Simulation summary

With r2SCAN, we obtain for Al₂BN₃ [P3m1, no. 156] (remark: without LO-TO splitting) a highest-frequency Γ mode without LO–TO splitting of 1182 cm-1. With LDA, we obtain for Ge₃Si [P4̄m2, no. 115] ((100) biaxial strain, ε = -3%) (remark: without LO-TO splitting) a highest-frequency Γ mode without LO–TO splitting of 422 cm-1. Experimentally, WSe2 (P63/mmc) has a highest zone-centre phonon of 310 cm⁻¹ (resonant Raman scattering). Calculations on 2H-WSe2 [P63/mmc] with LDA (remark: without LO-TO splitting) yield a highest-frequency Γ mode without LO–TO splitting of 311 cm-1. Calculations on AgBaLaTeO₆ [F4̄3m, no. 216] with PBE (remark: without LO-TO splitting) yield a highest-frequency Γ mode without LO–TO splitting of 632 cm-1. With PBE+D3(BJ), we obtain for cadmoselite (cadmium selenide) ((112̄0) biaxial strain, ε = -0.8%) (remark: without LO-TO splitting) a highest-frequency Γ mode without LO–TO splitting of 189 cm-1. With PBEsol, we obtain for Sc₂InAl₂N₅ [Immm, no. 71] (remark: without LO-TO splitting) a highest-frequency Γ mode without LO–TO splitting of 718 cm-1. Calculations on W₄Ag [I4/mmm, no. 139] with EAM (force field) (remark: without LO-TO splitting) yield a highest-frequency Γ mode without LO–TO splitting of 199 cm-1. Experimentally, InN (F-43m) has a highest zone-centre phonon of 457 cm⁻¹ (film, Raman scattering). With PET-OMAD-S (machine-learned potential), we obtain for rock-salt indium nitride (remark: without LO-TO splitting) a highest-frequency Γ mode without LO–TO splitting of 296 cm-1. With PBEsol, we obtain for Mg₃CdS₄ [P4̄3m, no. 215] (remark: without LO-TO splitting) a highest-frequency Γ mode without LO–TO splitting of 340 cm-1. Calculations on Pt7Ag [Fm-3m] with PBEsol (remark: without LO-TO splitting) yield a highest-frequency Γ mode without LO–TO splitting of 218 cm-1. Calculations on ScZnAlO4 [R3m] with rigid-ion Morse (force field) (remark: without LO-TO splitting) yield a highest-frequency Γ mode without LO–TO splitting of 795 cm-1. In experiments on Si0.5Ge0.5 (diamond-type random alloy, Fd-3m), the highest zone-centre phonon is 490 cm⁻¹ (film, 300 K, Raman scattering). Calculations on zinc-blende SiGe [F-43m] (-0.75% biaxial strain in the (001) plane) with PBE (remark: without LO-TO splitting) yield a highest-frequency Γ mode without LO–TO splitting of 404 cm-1. Calculations on 1T-platinum diselenide (ε_biax = -2.25% in the (0001) plane, all other strains zero) with LDA (remark: without LO-TO splitting) yield a highest-frequency Γ mode without LO–TO splitting of 232 cm-1. Calculations on Al4SbAs3 [P-43m] (+0.75% biaxial strain in the (001) plane) with r2SCAN (remark: without LO-TO splitting) yield a highest-frequency Γ mode without LO–TO splitting of 391 cm-1. With r2SCAN+D3(BJ), we obtain for LaYAl₂O₆ [R32, no. 155] (remark: without LO-TO splitting) a highest-frequency Γ mode without LO–TO splitting of 778 cm-1. Experiment gives unstrained WS2 (P63/mmc) a highest zone-centre phonon of 438.3 cm⁻¹ (powder, 300 K, infrared reflectance). Calculations on tungsten disulfide [P6₃/mmc, no. 194] ((0001) biaxial strain, ε = +2.4%) with r2SCAN+D3(BJ)-ATM (remark: without LO-TO splitting) yield a highest-frequency Γ mode without LO–TO splitting of 430 cm-1.